Calculations on Pd3Te2 (R32) with GGA-PBEsol yield a calculated density of 9.18 g cm⁻³, a decomposition energy ΔE<sub>d</sub> (compound minus competing phases) of -33 meV atom⁻¹ and a DOS at the Fermi level of 0.33 per eV per atom. As measured, Pd3Te2 (Rh3Te2 type, Cmcm) has a density of 9.87 g/cm³ (X-ray density, X-ray diffraction).
Calculations on Ni<sub>3</sub>O<sub>7</sub>Zn (R-3) with r2SCAN+U yield a calculated E<sub>g</sub> (direct) of 1.49 eV.
Calculations on the (110) surface of AcTaO4 (P21/c) with r²SCAN yield a VBM depth below vacuum of 7.05 eV.
Calculations on Zr2CS (R-3m) with r²SCAN yield a compression modulus of 165 GPa. In the lab, Zr2CS (MAX phase, P63/mmc) shows a bulk modulus of 186 GPa.
With r²SCAN, we obtain for Pt<sub>8</sub>Sn<sub>5</sub>Th<sub>10</sub> (Fmm2) (remark: the magnetic order is undecided) a magnetization M of 0.02 μB per atom.
With r²SCAN, we obtain for PdTe<sub>2</sub>Zr (P3m1) a formation energy from the elements of -0.77 eV/atom.
Calculations on As<sub>3</sub>KMg<sub>3</sub>O<sub>12</sub>Pd (C2/c) with r²SCAN yield a magnetization M of 0.00 μB per atom.
With r2SCAN+rVV10, we obtain for O<sub>6</sub>Sn<sub>5</sub> (P2/c) a formation energy from the elements of -1.54 eV/atom.
Calculations on the (10-10) surface plane of CaO (burnt lime) (P6<sub>3</sub>/mmc) with r²SCAN yield a γ<sub>surf</sub> of 0.84 J/m². Experiment gives CaO (Fm-3m) a mean surface energy of 1.31 J/m² (heat of solution).
Calculations on Ag<sub>12</sub>Cd<sub>5</sub>GaGdSe<sub>12</sub>Sn<sub>5</sub>Te<sub>12</sub> (P1) with r2SCAN+rVV10 yield a shear elastic modulus of 13 GPa and a modulus of elasticity of 35 GPa.
With r²SCAN, we obtain for MgRuGa2 (Fm-3m) a calculated density of 7.43 g cm⁻³, a decomposition energy ΔE<sub>d</sub> (compound minus competing phases) of 220 meV atom⁻¹, a cohesive energy per atom of 3.57 eV/atom and a DOS at the Fermi level of 0.55 per eV per atom.
Calculations on TeO<sub>3</sub> (tellurium(VI) oxide) (Pnma) with HSE06 yield a calculated E<sub>g</sub> (direct) of 3.04 eV and a calculated band-gap energy (incl. SOC) of 3.01 eV. Measurements on TeO3 (R-3c) find an optical gap of 3.1 eV (at an unstated temperature, by diffuse reflectance).
Calculations on LaMnSb<sub>2</sub> (P4/nmm) with r²SCAN yield a volume of 26.8 Å3/atom.
Calculations on K2Ba5F12 (P1) with r2SCAN+rVV10 yield a formation energy from the elements of -3.88 eV/atom.
With HSEsol, we obtain for K5AgPb3I12 (Pm) a volume of 46.6 Å3/atom.
Calculations on rhombohedral calcium fluosilicate (R-3) (ion: Mn2+) with r2SCAN+U, scaled to measurement yield a photoluminescence (PL) emission energy of divalent manganese from r2SCAN with a Hubbard U correction of 2.51 eV.
Calculations on the (0001) surface of Ti3Au3C2 (R-3m) with the study of adsorption in HSE06 (starting from r2SCAN's structures) yield an adsorption energy E<sub>ads</sub> of O at the HSE06 level of 3.03 eV.
Calculations on hexagonal dinickel phosphide with r²SCAN yield a formation energy from the elements of -0.49 eV/atom. In experiments on it, the formation enthalpy is -44 kcal/mol, or -0.636 eV/atom (298 K).
Calculations on AcCuSTe (P2<sub>1</sub>/c) with r2SCAN+rVV10 yield a magnetization M of 0.00 μB per atom.
With r2SCAN+U, we obtain for Co8(TeO4)(SO4)7 (Pm) a maximum atomic magnetic moment μ<sub>max</sub> of 2.63 μ_B, a magnetisation μ<sub>0M</sub> of 0.00 T and a min(E<sub>non</sub>-FM) − E<sub>FM</sub> of -6 meV per magnetic atom.
Calculations on Ca<sub>4</sub>GeSi (Pmc2<sub>1</sub>) with HSE06 yield a calculated bandgap energy of 0.69 eV.
With r2SCAN+rVV10, we obtain for chalcopyrite As<sub>2</sub>MgSn (I-42d) a formation energy from the elements of -0.40 eV/atom.
Calculations on I<sub>3</sub>InMg (R-3) with HSE06+D3 yield a formation energy from the elements of -0.83 eV/atom.
Calculations on GaN<sub>2</sub>TiV<sub>2</sub> (P6<sub>3</sub>/mmc) with r²SCAN yield a Wulff-shape surface energy Σγ_hkl A<sub>hkl</sub>/ΣA_hkl of 1.97 J/m², a Wulff area fraction of the main facet family of 37 %, a flatness of the minimum-surface-energy crystal shape of 1, a particle elongation (Gibbs–Wulff construction) of 1.52, a sphericity Ψ of the equilibrium particle shape of 0.90 and a nanoparticle formation energy (size 5 nm) of -1.068 eV/atom.